DFT results

Calculations on TaNb$_{3}$Se$_{8}$ [P2/m] (biaxially strained by +1% in the (100) plane) with r²SCAN yield a density of states N(E) averaged over approximately E$_{F}$ ± 0.4 eV of 0.622 states/eV per atom, an E$_{strained}$ − E$_{unstrained}$ of 2.018 meV per atom and a mean biaxial stress (tension positive) of 1.467 GPa.

With LDA (VWN), we obtain for wurtzite magnesium telluride (under uniaxial strain of +3% in the [1-100] direction) an orientationally averaged effective hole mass (harmonic average) of 0.423 m0.

With SevenNet-l3i5 (machine-learned potential), we obtain for SnSi$_{7}$ [Pmm2] (cell parameters taken from GeSi$_{7}$) a compression modulus of 96 GPa.

Calculations on ZrSiN$_{2}$ [Pmmn] with DFT-LDA yield a density of states N(E) averaged over approximately E$_{F}$ ± 0.2 eV of 0.208 states/eV per atom.

With EAM (force field), we obtain for MoAl$_{3}$ [I4/mmm] (remark: doubtful: it relaxed to a cell whose proportions differ from the given one's by over 8%) an elastic stiffness constant C$_{44}$ of 25.68 GPa, a polycrystalline Poisson's ratio ν (Hill average) of 0.336, a longitudinal sound speed in the polycrystalline material of 4.331 km s⁻¹, a polycrystalline transverse sound velocity of 2.154 km s⁻¹ and a Debye temperature from elastic wave velocities of 279.8 K.

Calculations on SrMgFeH$_{6}$ [F-43m] with SevenNet-0 (machine-learned potential) yield a volume of 9.5 Å3/atom.

Calculations on WMo$_{3}$N$_{2}$ [Imm2] (biaxially strained by -1.5% in the (001) plane) with PET-OMat-S (machine-learned potential) yield a volume of 12.1 Å3/atom.

With HSE06@PBE, we obtain for Si$_{3}$Ge$_{5}$ [Pm] a computed lowest direct bandgap of 0.941 eV.

Calculations on SiO2 [C2/c] (+1.6% biaxial strain in the (010) plane) with GGA-PBE (remark: doubtful) yield an orientationally averaged effective hole mass (harmonic average) of 2.359 m0.

Calculations on La5Pb3C [P63/mcm] with r²SCAN (remark: doubtful) yield a density of states N(E) averaged over approximately E$_{F}$ ± 0.4 eV of 0.693 states/eV per atom.

With GGA-PBEsol, we obtain for MgCdS$_{2}$ [R-3m] a volume of 18.6 Å3/atom.

Calculations on Er4FeGa12 [Im-3m] with GGA-PBE yield a unit cell dimension a of 8.553 Å. In experiments on Er4FeGa12 (Im-3m), a = 8.472 Å.

Calculations on B2 AuZn (external pressure of 4 GPa) with GGA-PBEsol (remark: without LO-TO splitting) yield a highest-frequency Γ mode without LO–TO splitting of 155 cm^-1.

Calculations on BiO$_{2}$ (bismuth dioxide) [P4$_{2}$/mnm] (uniaxial ε_[001] = +3.6%, ε$_{⊥}$ = 0) with DFT-LDA yield a density of states N(E) averaged over approximately E$_{F}$ ± 0.2 eV of 0.386 states/eV per atom.

With r²SCAN, we obtain for Ni$_{2}$PAs [C2/m] ((100) in-plane biaxial strain of +2.4%, no out-of-plane cell relaxation) a density of states N(E) averaged over approximately E$_{F}$ ± 0.2 eV of 0.436 states/eV per atom.

With DFT-LDA, we obtain for L11 CuNi a computed electronic band gap of 0.00 eV.